Calculated properties

Crystal & Space group & System & Functional & Result & lab value \\
\hline
CoSc₇Cl₁₂ (cobalt scandium chloride) & R3̄, rhombohedral & - & r2SCAN+rVV10 & volume 22.7 Å^3/atom & - \\
Ba₃Ta₂S₇ (barium tantalum sulfide) & I4/mmm, tetragonal & - & DFT (r2SCAN) & volume 24.7 Å^3/atom & - \\
KTl & P63/mmc & (0001) surface & r2SCAN+rVV10 & work function φ 1.55 eV & - \\
Sn₄Sb₂P & R3̄m, rhombohedral & (101̄7) facet & r2SCAN+rVV10 & work function φ 4.23 eV & - \\
Li₃MnGa₄ intermetallic & I4/mmm, tetragonal & - & DFT (r2SCAN) & heat of formation -0.27 eV/atom & - \\
Ti₃Mn₂Au intermetallic & P4/mmm, tetragonal & - & DFT (r2SCAN) & shear modulus 45 GPa; elastic modulus (E) 115 GPa & - \\
InTe3 & P1 & - & hybrid DFT (HSE06) & calculated electronic band gap 1.11 eV & - \\
Bi₂AlS₄Br & C2/m, monoclinic & (203̄) facet & r2SCAN+D4 & surface energy σ 0.29 J/m^2 & - \\
Zr2V3Si4 & Pnma & (120) surface & DFT (r2SCAN) & work function φ 4.12 eV & - \\
CaF2 & Pnma & - & hybrid DFT (HSE06) & calculated smallest direct band-gap energy Eg,dir 10.02 eV & CaF2 (Fm-3m): smallest direct gap = 12.1 eV (far-UV reflectance) \\
ScInF₆ (scandium indium fluoride) & R3̄, rhombohedral & (112̄6) facet & DFT (r2SCAN) & surface energy σ 0.79 J/m^2 & - \\
SbTeSe & C2/m, monoclinic & - & hybrid DFT (HSE06) & calculated electronic band gap 0.00 eV & - \\
Ti₂Mn₃Si (titanium manganese silicide) & P6₃/mmc, hexagonal & (112̄3) facet & DFT (r2SCAN) & surface energy σ 2.30 J/m^2 & - \\
Zn₂NCl & Pna2₁, orthorhombic & - & DFT (r2SCAN) & heat of formation -0.65 eV/atom & - \\
Ba₅PbBi₂ intermetallic & Cmcm, orthorhombic & - & DFT (r2SCAN) & heat of formation -1.01 eV/atom & - \\
Y₃CoO₆ (yttrium cobalt oxide) & R3̄, rhombohedral & - & DFT (r2SCAN) & B0 157 GPa & - \\